First-principles data

Calculations on cubic SiSe [Fm-3m, #225] with r2SCAN+rVV10 yield a cell volume per atom of 19.9 Å3/atom.
With r2SCAN+rVV10, we obtain for orthorhombic Si<sub>2</sub>(CN<sub>2</sub>)N<sub>2</sub> [Aea2, #41] a cell volume per atom of 13.1 Å3/atom.
With r2SCAN+rVV10, we obtain for orthorhombic Ba<sub>2</sub>ZnSe<sub>3</sub> [Pnma, #62] a cell volume per atom of 29.6 Å3/atom.
Calculations on thortveitite-type Sc2Ge2O7 [C2/m] with r²SCAN yield a cell volume per atom of 12.5 Å3/atom.
Calculations on rhombohedral MgMoN<sub>2</sub> [R-3m, #166] with r²SCAN yield a cell volume per atom of 9.8 Å3/atom. In the lab, MgMoN2 (P63/mmc) shows a volume of 9.68 Å³/atom (298 K, diffraction).
Calculations on orthorhombic Mg<sub>2</sub>Cd<sub>3</sub>TeS<sub>4</sub> [Cmc2<sub>1</sub>, #36] with r²SCAN yield a cell volume per atom of 25.9 Å3/atom.
With r²SCAN, we obtain for triclinic Ag<sub>2</sub>CdSiTe<sub>3</sub>Se [P1, #1] a cell volume per atom of 30.1 Å3/atom.
Calculations on monoclinic InSbS<sub>4</sub> [P2/m, #10] with r²SCAN yield a cell volume per atom of 24.4 Å3/atom.